Computed values

| Compound | Space group | System | experiment | Method | Remark | Result |
|---|---|---|---|---|---|---|
| GaAl5P3Sb3 | Cm, #8 | under uniaxial strain of +2% in the [010] direction | - | DFT-LDA | - | lattice constant a 21.04 Å; b 4.165 Å; cell length c 7.056 Å; ρ_calc 3.762 g/cm³; average nearest-neighbor distance ⟨dNN⟩ 2.434 Å; shortest P–X distance (X in the first shell) 2.356 Å |
| CoPd | R-3m, #166 | under uniaxial strain of -1% in the [0001] direction | - | PET-OMat-S (machine-learned potential) | - | strain energy Es 1.113 meV per atom; uniaxial stress (tension positive) -2.710 GPa |
| Cd4HgSe5 | Imm2, #44 | - | - | DFT-LDA | without LO-TO splitting | maximum zone-center phonon frequency (no LO-TO splitting) 211 cm⁻¹ |
| BAs | - | sheet | - | HSE06@PBE | - | electron affinity 3.93 eV |
| Fe3Co2Ni | P-3m1, #164 | (0001) biaxial strain, ε = +1.5% | - | DFT (PBEsol) | doubtful | strain energy Es 6.191 meV per atom |
| Zn5SSe4 | R3m | -0.5% biaxial strain in the (0001) plane | ZnS0.2Se0.8 (P63mc): band gap 2.84 eV (nanostructure, UV-vis absorption edge) | WC | - | calculated minimum direct band gap 1.427 eV |
| Na4Tl2CSe | R-3m, #166 | - | - | MACE-MPA-0 (machine-learned potential) | - | minimum optical phonon frequency ω_min at the Γ point (imaginary modes negative) -55.17 cm⁻¹ |
| Ti2SiGe | C2/m, #12 | +2.4% biaxial (001) strain at constant perpendicular cell length | - | DFT (PBE) | - | average nearest-neighbor distance ⟨dNN⟩ 2.647 Å; shortest Ti–X distance (X in the first shell) 2.618 Å; largest Ti–ligand distance in the first coordination shell 3.170 Å |
| Cs2CuGaI6 | Fm-3m, #225 | - | - | DFT (PBE) | - | ρ_calc 4.968 g/cm³; average nearest-neighbor distance ⟨dNN⟩ 3.116 Å; lattice constant a 11.58 Å; Ga-site bond length averaged over the 6 nearest neighbours 2.924 Å |
| ZrTiO4 | P21/m | -1.5% biaxial strain in the (100) plane | - | SevenNet-l3i5 (machine-learned potential) | - | atomic volume 11.1 Å^3/atom |
| Ni3Pd | Cmmm, #65 | under 16 GPa | - | DFT (PBE) | - | average band velocity magnitude at EF 2.961 10⁵ m/s; spin polarization near the Fermi level -59.80 %; highest spin magnetic moment among all atomic sites 0.642 μ_B |
| Ba3Al2ZrO8 | Cm | - | - | DFT (PBEsol) | - | electron band mass 0.57 m0 |
| PbGe4Se2Te3 | Cm | - | - | LAK | doubtful: it includes the strain energy of another functional's geometry | E_f 0.00 eV atom⁻¹ |
| tetragonal BaTiO3 | P4mm, #99 | - | formation enthalpy -1659.8 kJ/mol (298 K) | r2SCAN meta-GGA | - | E_f -3.45 eV atom⁻¹ |
| Ge2Sn | P3m1, #156 | (0001) biaxial strain, ε = -2.25% | - | PET-MAD-S 1.6 (machine-learned potential) | - | strain energy Es 9.219 meV per atom; average in-plane stress (tensile positive) -2.487 GPa |
| Ga3AlO6 | Cm, #8 | under uniaxial strain of +3% in the [001] direction | - | DFT (PBEsol) | - | lattice constant a 12.00 Å; b 3.025 Å; cell length c 5.941 Å; ρ_calc 5.285 g/cm³; average nearest-neighbor distance ⟨dNN⟩ 1.844 Å; shortest Ga–X distance (X in the first shell) 1.830 Å |